Calculated properties

Al2In3P5 (C2, No. 5), (100) slab, 4.5 Å film | DFT-HSE06 | calculated Eg (direct) 1.788 eV [measured: Al2In3P5 (alloy, P63mc): band gap = 2.23 eV (nanostructure, 300 K, photoluminescence)]